First-principles data

Within DFT-r2SCAN, BiRuO$_3$ (space group R3m, rhombohedral) is found to have a net moment of 0.2 μB/atom.
MgPdTe$_4$ (space group P2$_1$/c, monoclinic) (+0.5% (010) biaxial strain) was studied in DFT-PBE, where its density of states within about 0.4 eV of the Fermi level equals 0.467 states/eV per atom, its energy relative to the unstrained cell equals 0.294 meV/atom and its mean in-plane stress, positive in tension equals 0.313 GPa.
ordered Hg$_{0.5}$Mg$_{0.5}$S (space group P6$_3$mc, hexagonal) was studied in DFT (LDA), where its bulk modulus equals 62 GPa.
Within DFT (LDA), zincblende GeC (-2.25% (110) biaxial strain) is found to have a volume of 11 Å³/atom.
ordered HgS$_{0.5}$Se$_{0.5}$ (space group P-4m2, tetragonal) (+1% strain along [001], no Poisson relaxation) was studied in DFT-PBEsol (remark: without LO-TO splitting), where its top optical phonon equals 223 cm-1.
CuGaSeTe (space group I2$_1$2$_1$2$_1$, orthorhombic) (+3% (001) biaxial strain) was studied in PET-MAD-S 1.6 (machine-learned potential), where its volume equals 25 Å³/atom.
CsKHCl (space group P4mm) was studied in DFT (LDA), where its hole mass (harmonic mean over directions) equals 1.043 m_e.
Ti$_3$W$_3$Ru$_7$ (space group R3m, rhombohedral) (+1.2% (0001) biaxial strain) was studied in DFT-PBEsol, where its volume equals 15 Å³/atom.
ordered InP$_{0.875}$As$_{0.125}$ (space group Fmm2, orthorhombic) (-1% (001) biaxial strain) was studied in DFT-PBEsol, where its lattice constant a equals 8.270 Å, its lattice constant b equals 16.54 Å, its lattice constant c equals 11.94 Å, its density equals 4.922 g/cm³, its mean distance to the nearest neighbour equals 2.543 Å and its shortest distance from In to its first shell of neighbours equals 2.537 Å.
Within PET-MAD-S 1.6 (machine-learned potential), Ga7P6As (space group Cm) (remark: without LO-TO splitting) is found to have a top optical phonon of 371 cm-1.
Within DFT-PBEsol, Sn$_3$CGe$_2$ (space group Cm, monoclinic) is found to have a volume of 24 Å³/atom.
Within DFT-PBE, VO$_2$ (space group I4/m, tetragonal) (AFM stacking of FM (001) layers) (remark: doubtful: the average over energy may be far from the value at the Fermi level itself, and can even change the other way) is found to have a density of states within about 0.4 eV of the Fermi level of 0.612 states/eV per atom.
Within PET-OMat-S (machine-learned potential), PdPt$_2$Co$_3$O$_6$ (space group C2/m, monoclinic) (external pressure of 16 GPa) is found to have a volume of 10 Å³/atom.
Within DFT-PBEsol, YAlO$_3$ (space group R-3c, rhombohedral) (+0.75% (0001) biaxial strain) is found to have a lowest optical phonon at the zone centre (negative if imaginary) of 38.30 cm⁻¹.
An ultrathin sheet of MnBi$_2$Se$_4$ was studied in DFT-PBEsol, where its electron affinity equals 4.6 eV.
Within SevenNet-0 (machine-learned potential), CuInSSe (space group Cc) is found to have a bulk modulus of 52 GPa.
AlGaNAs (space group Cm, monoclinic) was studied in DFT-r2SCAN, where its energy of formation equals -0.4 eV/atom.
NiAl$_5$ (space group C2/m, monoclinic) was studied in DFT-PBE, where its volume equals 15 Å³/atom.
TiSnS$_3$Se (space group P3m1, trigonal) was studied in MACE-MPA-0+D3(BJ) (machine-learned potential), where its volume equals 22 Å³/atom.
VS$_2$ (space group Pa-3, cubic) (+2% (001) biaxial strain) was studied in DFT-PBE (remark: doubtful), where its density of states within about 0.4 eV of the Fermi level equals 0.927 states/eV per atom and its spin polarisation near the Fermi level equals 53.13 %.
Within DFT-PBEsol, TaNbP2 (space group Pmm2) (-2% biaxial strain in the (001) plane) is found to have an energy relative to the unstrained cell of 16.24 meV/atom and a mean in-plane stress, positive in tension of -8.372 GPa.
An ultrathin sheet of In$_2$STe$_2$ was studied in DFT-PBE (remark: without LO-TO splitting), where its top optical phonon equals 236 cm-1.
Within PBE+D3(BJ), ordered GaSe$_{0.875}$S$_{0.125}$ (space group P3m1, trigonal) (external pressure of 1.5 GPa) is found to have a volume of 23 Å³/atom.
Within PET-OMat-S (machine-learned potential), thortveitite-type In$_2$Ge$_2$O$_7$ (space group C2/m, monoclinic) (+1% strain along [001], no Poisson relaxation) is found to have a lowest optical phonon at the zone centre (negative if imaginary) of 40.27 cm⁻¹.
Sr$_2$TiRuO$_6$ (space group I4/m, tetragonal) was studied in DFT-PBEsol (remark: doubtful: the cells may be in different spin or electronic states, so their differences needn't come from the stated change), where its density of states within about 0.2 eV of the Fermi level equals 0.547 states/eV per atom.
Within DFT-r2SCAN, Ba2TiPbO6 (space group P4/mmm) (remark: without LO-TO splitting) is found to have a top optical phonon of 689 cm-1.
NbWMo$_3$ (space group Fmm2, orthorhombic) ((001)-plane biaxial strain: +2%, cell clamped out of plane) was studied in revPBE (remark: doubtful), where its energy relative to the unstrained cell equals 22.11 meV/atom.
Experimentally, unstrained Zr2Ni (I4/mcm) has a volume of 18.32 Å³/atom (diffraction). Zr$_2$Ni (space group I4/mcm, tetragonal) (+1.2% (001) biaxial strain) was studied in DFT (LDA), where its volume equals 17 Å³/atom.
Within MACE-MPA-0 (machine-learned potential), ScZnTl (space group P63/mmc) (remark: without LO-TO splitting) is found to have a top optical phonon of 205 cm-1.
Au$_2$CuIn$_3$Sn$_6$ (space group P3m1, trigonal) (-0.8% (0001) biaxial strain) was studied in DFT-PBEsol, where its density of states within about 0.4 eV of the Fermi level equals 0.445 states/eV per atom and its mean in-plane stress, positive in tension equals -0.752 GPa.
Rb$_2$PbSnF$_6$ (space group P4/mmm, tetragonal) was studied in SevenNet-0 (machine-learned potential), where its lowest optical phonon at the zone centre (negative if imaginary) equals -162.3 cm⁻¹.
Within DFT-PBEsol, SiGe (space group P-6m2) (+2% uniaxial strain along [11-20]) is found to have a mean transverse strain of -0.370 %.